Calculated properties

RbPb2Br5 [I4/mcm], on the r2SCAN+rVV10 structure
functional: HSE06
calculated least direct gap: 3.96 eV
experimental value: optical gap = 3.47 eV (polarized optical absorption edge)

mercurous chloride (HgCl) [I4/mmm]
functional: revPBE
remark: it relaxed far from the starting structure
calculated least direct gap: 3.66 eV

KS4SiYb [P21], on the r2SCAN structure
functional: HISS
calculated least direct gap: 2.66 eV

RuIn3 [P42/mnm], on the r2SCAN structure
functional: an optimally tuned hybrid with spin-orbit coupling
calculated least direct gap: 0.80 eV

rock-salt BaSe [Fm-3m]
functional: HSEsol
calculated least direct gap: 2.90 eV
experimental value: smallest direct gap = 3.66 eV (NaCl type, single crystal, 2 K, direct gap at X point)

orthorhombic silicon diselenide [Ibam]
functional: r2SCAN
calculated least direct gap: 2.44 eV

FeGeH6O6 [P1]
functional: PBE+D3
remark: D3 may have made this false
calculated least direct gap: 0.22 eV

CsCl-type CsBr [Pm-3m], on the r2SCAN+rVV10 structure
functional: evGW0
calculated least direct gap: 7.68 eV
experimental value: band gap = 7.3 eV (CsCl type, mostly low-temperature values)

defect chalcopyrite HgGa2S4 [I-4]
functional: HSE06
calculated least direct gap: 2.66 eV
experimental value: smallest direct gap = 2.84 eV (thiogallate, 300 K, optical)

corundum-type Mg4O9Ta2
functional: PBE+D3
calculated least direct gap: 4.29 eV

erbium orthoferrite (ErFeO3) [Pnma]
functional: r2SCANh
remark: 4f levels left out
calculated least direct gap: 3.07 eV
experimental value: ErFeO3 (Pnma): band gap = 2.1 eV (nanostructure)

antifluorite lithium oxide
functional: PBE
calculated least direct gap: 5.21 eV

thallium lead iodide (TlPbI3) [Cmcm], on the r2SCAN+rVV10 structure
functional: QSGW with the vertex
calculated least direct gap: 3.61 eV
experimental value: band gap = 2.3 eV

barium zinc oxysulfide (BaZnOS) [Cmcm]
functional: r2SCAN+D3
calculated least direct gap: 3.04 eV

2H-SnS2 [P-3m1], on the r2SCAN+rVV10 structure
functional: HSE06
calculated least direct gap: 2.74 eV
experimental value: smallest direct gap = 2.88 eV (CdI2 type (C6), direct transition, optical absorption)

AgK2S4V [Fddd], on the r2SCAN+rVV10 structure
functional: G0W0@HSE06
calculated least direct gap: 2.94 eV

Au2K2S4Sn [P-1], on the r2SCAN+rVV10 structure
functional: QSGW
calculated least direct gap: 4.12 eV

Na3As-type sodium antimonide, on the r2SCAN+rVV10 structure
functional: HISS
calculated least direct gap: 1.34 eV
experimental value: band gap = 1.1 eV (α)

BiMg2O6V [Pnma]
functional: r2SCAN
calculated least direct gap: 3.73 eV

smithsonite (ZnCO3) [R-3c]
functional: BLYP
calculated least direct gap: 4.42 eV

orthopyroxene manganese metagermanate
functional: PBE0
calculated least direct gap: 3.60 eV

CdCsSe3Y [Cmcm], on the r2SCAN+rVV10 structure
functional: QSGW with the vertex
calculated least direct gap: 3.98 eV
experimental value: optical gap = 2.54 eV (for light along the 11.1 Å axis, at an unstated temperature, by optical absorption, on a single crystal)

neodymium(III) telluride (Nd2Te3) [Pnma], on the r2SCAN+rVV10 structure
functional: PBE0
remark: 4f levels left out
calculated least direct gap: 0.97 eV
experimental value: Nd2Te3 (Th3P4 type, I-43d): band gap = 0.6 eV

BaCuFTe [P4/nmm], on the r2SCAN structure
functional: HISS
calculated least direct gap: 2.26 eV
experimental value: band gap = 2.3 eV (P4/nmm, 298 K, bulk)